Calculated properties

Within PET-OMat-S (machine-learned potential), IrBaSiO6 (P312, #149) is found to have a cell volume per atom of 14.4 A^3/atom.

Within evGW0@r2SCAN, HgI (I4/mmm, #139) ((001)-plane biaxial strain: -1%) is found to have a calculated Eg (direct) of 3.250 eV.

Within PET-OMAD-S (machine-learned potential), ScHf2N3 (P-3m1) (remark: without LO-TO splitting) is found to have a top zone-centre optical mode of 559 cm^-1.

Within HSE06+D3(BJ), C8H6O4 (P-1, #2) (external pressure of 4 GPa) (remark: without LO-TO splitting) is found to have a top zone-centre optical mode of 3325 cm^-1.

Zr3Te (I-4) was studied in PBEsol, where its cell volume per atom equals 22.2 A^3/atom.

BiPt6Cr (P4/mmm, #123) was studied in r2SCAN, where its net magnetic moment μ equals 0.50 Bohr magnetons per atom.

Co2BaSi (P63/mmc, #194) was studied in HSE12, where its net magnetic moment μ equals 0.95 Bohr magnetons per atom.

Mo3Ni2O8 (P63mc, #186) (+2% biaxial strain in (0001), no Poisson relaxation) was studied in PBEsol (remark: doubtful: this method may have relaxed the cell to another structure than the given one), where its density of states within about 0.4 eV of the Fermi energy equals 0.423 states/eV per atom, its spin polarisation of the electronic states near the Fermi level equals -38.99 %, its max. atomic spin moment ms equals 1.469 Bohr magnetons, its strain energy equals 12.17 meV atom⁻¹ and its half-trace of the in-plane stress tensor (compression negative) equals 8.908 GPa. In experiments on unstrained Mo3Ni2O8 (hexagonal, polar honeycomb M2Mo3O8 type, P63mc), the ordered moment is 1.1 μB (single crystal, for Ni, 2 K, single-crystal neutron diffraction).

Hf2TaP3 (Immm, #71) (external pressure of 3 GPa) was studied in WC, where its density of states within about 0.2 eV of the Fermi energy equals 0.504 states/eV per atom.

Zn2Ca2Sr3Ba5 (I4mm, #107) (I4mm site ordering, fraction of unlike pairs = 53%) was studied in PBEsol, where its density of states within about 0.4 eV of the Fermi energy equals 1.328 states/eV per atom, its isotropic shear modulus μ (Hill approximation) equals 8.97 GPa, its VRH-averaged elastic modulus E equals 22.21 GPa, its energy relative to the ordered Imm2 structure equals 7.803 meV atom⁻¹, its Poisson's ratio (Voigt–Reuss–Hill average) equals 0.239 and its speed of sound (longitudinal, polycrystalline) equals 2.686 km s⁻¹.

Within PET-OMat-S (machine-learned potential), Au7V5 (C2/m, #12) is found to have an isotropic shear modulus μ (Hill approximation) of 53.78 GPa, a VRH-averaged elastic modulus E of 142.7 GPa, a Poisson's ratio (Voigt–Reuss–Hill average) of 0.326, a speed of sound (longitudinal, polycrystalline) of 3.845 km s⁻¹, a transverse sound velocity vt of the polycrystalline aggregate of 1.953 km s⁻¹ and a Debye characteristic temperature from elastic data of 258.4 K.

Within HSE06, InPd2AgAu (R3m, #160) is found to have a calculated energy gap of 0.00 eV.

MnOs6Ga (P-6m2) was studied in PBEsol, where its cell volume per atom equals 13.5 A^3/atom.

Cd2SnS2Se (I4mm, #107) ((110)-plane biaxial strain: +1.5%) was studied in PBEsol, where its cell volume per atom equals 22.3 A^3/atom.

Sc4AlN5 (I4/m, #87) was studied in PBEsol, where its calculated Eg (direct) equals 1.046 eV.

Ir3Co3Cr2 (Fmmm, #69) (uniaxial [100] strain of +1.5%) was studied in PBEsol (remark: doubtful), where its cell volume per atom equals 12.1 A^3/atom.